Simulation summary

[SG4] Ca2LaAlN (#65): electronic density of states near the Fermi level (within about 0.4 eV) = 0.813 states/eV per atom
[r2SCAN meta-GGA] Zr4NbNi5Sn5 (#160), Ge atom occupying a Sn lattice site (site 5 of 5), 1 in 15: electronic density of states near the Fermi level (within about 0.4 eV) = 0.300 states/eV per atom
[vdW-DF2] Y2RhGa3 (#194): electronic density of states near the Fermi level (within about 0.4 eV) = 0.648 states/eV per atom
[HSE06 hybrid DFT] SrPdGe3 (I4mm): electronic density of states near the Fermi level (within about 0.4 eV) = 0.287 states/eV per atom
[r2SCAN+rVV10] Y2CoZn (#225), neutral Y vacancy, 32-atom cell: electronic density of states near the Fermi level (within about 0.4 eV) = 0.726 states/eV per atom
[HSE06+D3(BJ)] WTiMo2S8 (#44): electronic density of states near the Fermi level (within about 0.4 eV) = 0.170 states/eV per atom
[HSE06 hybrid DFT] BaMn2Bi2 (#11) (remark: not the ground state; doubtful: it relaxed to a cell whose proportions differ from the given one's by over 8%): electronic density of states near the Fermi level (within about 0.4 eV) = 0.156 states/eV per atom, spin polarization P close to the Fermi level = -7.45 %, highest spin moment of any atom = 4.743 μ_B [experimental value: BaMn2Bi2 (ThCr2Si2-type, I4/mmm): ordered moment = 3.83 μB (single crystal, for Mn, 4 K, single-crystal neutron diffraction)]
[HSE06 hybrid DFT] TiHf2NbO8 (#25), Er atom occupying a Hf lattice site (site 2 of 2), 1 in 4: electronic density of states near the Fermi level (within about 0.4 eV) = 0.082 states/eV per atom, spin polarization P close to the Fermi level = -48.70 %, total magnetization of the cell = 2.5 μ_B, highest spin moment of any atom = 2.959 μ_B
[MVS] Fe4Pt3Ni7 (P4/mmm), Co substituting for Fe (site 2 of 2), 25% Co: electronic density of states near the Fermi level (within about 0.4 eV) = 0.996 states/eV per atom, spin polarization P close to the Fermi level = -68.49 %, total magnetization of the cell = 17.2 μ_B, highest spin moment of any atom = 3.000 μ_B
[HSE06 hybrid DFT] Ni3Sb (#139), neutral Sb vacancy, 32-atom cell: electronic density of states near the Fermi level (within about 0.4 eV) = 0.637 states/eV per atom
[HSE06 hybrid DFT] Ta4Mo3Ir (#47), neutral Ta vacancy (next to 8 Mo), 32-atom cell: electronic density of states near the Fermi level (within about 0.4 eV) = 0.499 states/eV per atom
[rev-vdW-DF2] Ag3Te (#221), neutral Ag vacancy, 32-atom cell: electronic density of states near the Fermi level (within about 0.4 eV) = 0.227 states/eV per atom
[WC] Sr3Cu2AgZn3 (#190): electronic density of states near the Fermi level (within about 0.4 eV) = 0.585 states/eV per atom
[r2SCAN meta-GGA] τ-Co23B6, Al atom occupying a Co lattice site (next to 12 Co), 1 in 23: electronic density of states near the Fermi level (within about 0.4 eV) = 0.815 states/eV per atom, spin polarization P close to the Fermi level = -54.57 %, total magnetization of the cell = 31.75 μ_B, highest spin moment of any atom = 2.221 μ_B
[SG4] SrHf2N3 (#12): electronic density of states near the Fermi level (within about 0.4 eV) = 0.254 states/eV per atom
[HSEsol] Mg6LaCu2 (P4/mmm), neutral Mg vacancy (site 3 of 3), 72-atom cell: electronic density of states near the Fermi level (within about 0.4 eV) = 0.455 states/eV per atom
[r2SCAN+D3(BJ)] ScZr2ZnN (#123): electronic density of states near the Fermi level (within about 0.4 eV) = 0.432 states/eV per atom
[HSE03] TaSi4C5 (#156), Ga atom occupying a Ta lattice site, 1 in 4: electronic density of states near the Fermi level (within about 0.4 eV) = 0.051 states/eV per atom
[LAK] HfZrAg2 (#99), Nb atom occupying a Zr lattice site, 25% Nb: electronic density of states near the Fermi level (within about 0.4 eV) = 0.486 states/eV per atom
[r2SCAN meta-GGA] La3Ag2 (#69): electronic density of states near the Fermi level (within about 0.4 eV) = 1.116 states/eV per atom, shear modulus (VRH average) = 17.89 GPa, E_VRH = 46.16 GPa, Poisson's ratio νH in the Hill approximation = 0.290, polycrystalline longitudinal sound velocity = 2.918 km s⁻¹, polycrystalline transverse sound velocity = 1.587 km s⁻¹
[r2SCAN meta-GGA] Ag4AuSnSb2 (#115): electronic density of states near the Fermi level (within about 0.4 eV) = 0.332 states/eV per atom
[DFT-LDA] Sc2PAs (#166): electronic density of states near the Fermi level (within about 0.4 eV) = 0.162 states/eV per atom
[r2SCAN+rVV10] Mn2FePtNi4Pd4 (#1): electronic density of states near the Fermi level (within about 0.4 eV) = 0.543 states/eV per atom, spin polarization P close to the Fermi level = -45.33 %, highest spin moment of any atom = 4.007 μ_B
[BEEF-vdW] CdSn3Te4 (#123), Cu atom occupying a Sn lattice site (site 1 of 2), 1 in 12: electronic density of states near the Fermi level (within about 0.4 eV) = 0.291 states/eV per atom
[BEEF-vdW] Ti2Ir2Co2ZnAl (P-4m2), neutral Zn-on-Al antisite, 32-atom cell: electronic density of states near the Fermi level (within about 0.4 eV) = 0.418 states/eV per atom, spin polarization P close to the Fermi level = 45.79 %, total magnetization of the cell = 3.146 μ_B, highest spin moment of any atom = 0.566 μ_B
[optB88-vdW] C15 ZrCo2 (#227), Ta atom occupying a Zr lattice site, 1 in 8: electronic density of states near the Fermi level (within about 0.4 eV) = 1.270 states/eV per atom
[HSE06 hybrid DFT] tetra-auricupride (AuCu), Lu atom occupying an Au lattice site, 1 in 16: electronic density of states near the Fermi level (within about 0.4 eV) = 0.254 states/eV per atom
[GGA-PBEsol] SrZn5 (P6/mmm): electronic density of states near the Fermi level (within about 0.4 eV) = 0.379 states/eV per atom
[r2SCAN+rVV10] Zr3Co2In3 (#157), neutral Co vacancy, 24-atom cell: electronic density of states near the Fermi level (within about 0.4 eV) = 0.574 states/eV per atom
[mBEEF] MoRuCoSi3 (#160), W atom occupying a Mo lattice site (4-fold site), 1 in 6: electronic density of states near the Fermi level (within about 0.4 eV) = 0.337 states/eV per atom
[HSE06+D3(BJ)] NbTi2Mo2S10 (#8), neutral S vacancy (site 4 of 10), 30-atom cell: electronic density of states near the Fermi level (within about 0.4 eV) = 0.216 states/eV per atom
[HSE06 hybrid DFT] La2Pt4GaAl3 (#115), neutral H interstitial, 40-atom cell: electronic density of states near the Fermi level (within about 0.4 eV) = 0.551 states/eV per atom